Calculated properties

1. Mo3Cd (Pm-3n): HISS density of states within about 0.2 eV of the Fermi level 0.441 states/eV per atom
2. delafossite YCuO2 (R-3m): HSE06 lattice constant a 3.522 Å, lattice constant c 17.12 Å, density 4.997 g/cm³, mean distance to the nearest neighbour 1.938 Å, shortest distance from O to its first shell of neighbours 1.825 Å, longest distance from O to its first shell of neighbours 1.825 Å; vs observed: a = 3.53, c = 17.13 Å (3-layer polytype, powder)
3. HfMoWN3 (Imm2), at 7.5 GPa: PBEsol volume 11 Å³ per atom
4. LiNbO3 (R-3c), on the lattice of LiUO3: PBEsol computed smallest direct gap 1.843 eV; vs observed: unstrained LiNbO3 (R3c): smallest direct gap = 4.0 eV (single crystal, 298 K, direct transition)
5. TiTa$_{5}$Ge$_{3}$ (R3), +1.6% biaxial strain in the (0001) plane: r2SCAN volume 18 Å³ per atom
6. Ti$_{8}$Fe$_{6}$IrPt (I4/mmm): PBEsol bulk modulus 214 GPa
7. NaInSe2 (I-42d), on the lattice of NaInS2: SCAN0 computed band gap 3.6 eV
8. Pd$_{4}$Zn$_{3}$Al (I4/mmm): PBEsol lowest optical phonon at the zone centre (negative if imaginary) 87.37 cm⁻¹